Simulation summary

* Al3La3N2O6 (No. 8), +1.5% [010] uniaxial strain: MACE-MPA-0 (machine-learned potential) atomic volume 15.5 Å³/atom
* Cu7Ni (Fm-3m), -0.8% biaxial strain in the (001) plane: GFN1-xTB (tight binding) atomic volume 13.6 Å³/atom
* ordered Ta0.5Nb0.5MoC (No. 156), P3m1-ordered, unlike-pair fraction 30%: DFT-LDA atomic volume 12.8 Å³/atom
* ordered Sr0.5Ca0.5TiO3 (No. 65), +1% equibiaxial strain in (001): SevenNet-l3i5 (machine-learned potential) atomic volume 12.1 Å³/atom
* L12 FePd3 (Pm-3m), +0.8% biaxial strain in the (110) plane: MEAM (force field) atomic volume 14.3 Å³/atom
* ordered W0.75Mo0.25O3 (No. 8), external pressure of 5 GPa: SCAN atomic volume 13.5 Å³/atom
* SrCaSi (Pnma), +1% biaxial strain in the (001) plane: PET-MAD-S 1.6 (machine-learned potential) atomic volume 30.6 Å³/atom; vs expt.: unstrained SrCaSi (Pnma): volume 30.63 Å³/atom (diffraction)
* Mg2GeSiO6 (R3): SevenNet-0 (machine-learned potential) atomic volume 9.6 Å³/atom
* ordered AlTa0.5Nb0.5O4 (No. 21), external pressure of 3 GPa: DFT (PBE) atomic volume 11.5 Å³/atom
* ordered GaSe0.75S0.25 (No. 156): PET-OMAD-S+D3(BJ) (machine-learned potential) atomic volume 22.1 Å³/atom
* Bi2Mg2Ca (No. 164), +1.5% [0001] uniaxial strain: PET-MAD-S 1.6 (machine-learned potential) atomic volume 30.7 Å³/atom; vs expt.: unstrained Bi2Mg2Ca (P-3m1): volume 29.57 Å³/atom (173 K, diffraction)
* ordered Sb2S1.5Se1.5 (No. 11), +0.5% equibiaxial strain in (001): r2SCAN+D3(BJ) atomic volume 26.2 Å³/atom